{"formula": "IrV3Zr2", "sg": "R-3m", "xc": "r²SCAN+rVV10", "cell volume per atom [A^3/atom]": 16.4}
{"formula": "Sc2PbGeO6", "sg": "R3", "case": "keeping the PbSc2SnO6 lattice", "xc": "DFT-PBEsol", "calculated Eg [eV]": 2.22}
{"formula": "cesium tin bromide", "sg": "R-3c", "xc": "DD-r²SCANH+SOC", "calculated Eg [eV]": 1.36}
{"formula": "delafossite copper aluminum oxide", "sg": "R-3m", "case": "+2% uniaxial strain parallel to [0001]", "xc": "DFT-r2SCAN", "unit cell dimension a [Å]": 2.832, "c-axis length [Å]": 17.31, "D_calc [g cm⁻³]": 5.077, "average distance from each atom to its closest neighbor [Å]": 1.903, "shortest bond length from Cu to its first coordination sphere [Å]": 1.901, "maximum distance from Cu to its first-shell neighbors [Å]": 1.901, "observed": "unstrained CuAlO2 (3-layer polytype, R-3m): a = 2.86, c = 16.94 Å (powder); unstrained CuAlO2 (delafossite, R-3m): density 5.06 g/cm³"}
{"formula": "AlMoB4", "sg": "P6/mmm", "case": "-0.8% uniaxial strain parallel to [1-100]", "xc": "DFT-PBEsol", "lowest Γ-point phonon frequency excluding acoustic modes (imaginary reported as negative) [cm⁻¹]": 140.5}
{"formula": "BiLaNa2SeS3", "sg": "Pm", "xc": "DFT-PBEsol", "enthalpy of formation [eV atom⁻¹]": -1.29}
{"formula": "KCu2VO4", "sg": "I-42m", "xc": "DFT-HSE06", "cell volume per atom [A^3/atom]": 13.1}
{"formula": "HgNa2O2", "sg": "I4/mmm", "case": "-1% uniaxial strain parallel to [100]", "xc": "B3LYP", "calculated Eg [eV]": 3.32}
{"formula": "Na2Cs2OAt2", "sg": "I4/mmm", "xc": "PET-MAD-S 1.6+D3(BJ) (machine-learned potential)", "lowest Γ-point phonon frequency excluding acoustic modes (imaginary reported as negative) [cm⁻¹]": -75.22}
{"formula": "ZnB2SiO6", "sg": "R-3", "xc": "DFT-r2SCAN", "cell volume per atom [A^3/atom]": 8.2}
{"formula": "ottemannite (tin sesquisulfide)", "xc": "DFT-r2SCAN", "lowest Γ-point phonon frequency excluding acoustic modes (imaginary reported as negative) [cm⁻¹]": 27.23}
{"formula": "ordered In0.75Ga0.25As", "sg": "Amm2", "xc": "B1WC", "calculated Eg [eV]": 0.53, "observed": "In0.75Ga0.25As (alloy, F-43m): band gap 0.57 eV (12 K, band-to-band photoluminescence peak)"}
{"formula": "ScYRb2S4", "sg": "P-3m1", "xc": "HSE03", "calculated direct gap Eg,dir [eV]": 3.484}
{"formula": "FeVNb", "sg": "Imma", "case": "+1.2% (010) biaxial strain", "xc": "BLYP", "calculated Eg [eV]": 0.00}
{"formula": "B4P2AsSb", "sg": "P3m1", "xc": "DFT-r2SCAN", "enthalpy of formation [eV atom⁻¹]": -0.06}
{"formula": "Ga2ScZr6N3", "sg": "C2/m", "xc": "r²SCAN+D3(BJ)-ATM", "N(E) within ~0.4 eV of EF [states/eV per atom]": 0.710}
{"formula": "ZnCdMg4S6", "sg": "P2/m", "xc": "PET-MAD-S 1.6 (machine-learned potential)", "lowest Γ-point phonon frequency excluding acoustic modes (imaginary reported as negative) [cm⁻¹]": 70.79, "average κL at 300 K [W/(m·K)]": 1.498, "mean phonon thermal conductivity κph at 300 K, excluding phonon-isotope scattering [W/(m·K)]": 1.505}
{"formula": "Ga2Ag3Ca", "sg": "P6/mmm", "xc": "PET-OMat-S (machine-learned potential)", "cell volume per atom [A^3/atom]": 20.5}
{"formula": "Mg6SnO8", "sg": "Fm-3m", "xc": "LC-ωPBE", "calculated direct gap Eg,dir [eV]": 11.15}
{"formula": "ordered Cd0.8Mg0.2Se0.8Te0.2", "sg": "Imm2", "xc": "DFT-PBEsol", "hole effective mass (harmonic mean over directions) [m0]": 0.218}
{"formula": "W2LaSi2C", "sg": "P4/mmm", "xc": "r²SCAN+SOC", "enthalpy of formation [eV atom⁻¹]": -0.43}
{"formula": "MnPtCu2", "sg": "I4/mmm", "xc": "DFT-PBEsol", "enthalpy of formation [eV atom⁻¹]": -0.13}
{"formula": "KNaPH", "sg": "P3m1", "xc": "DFT-r2SCAN", "enthalpy of formation [eV atom⁻¹]": -0.42}
{"formula": "Mn4CdSe4Te", "sg": "Cm", "case": "keeping the CdZn4Se4Te lattice", "xc": "DFT-HSE06", "magnetic moment [μ_B/atom]": 2.00}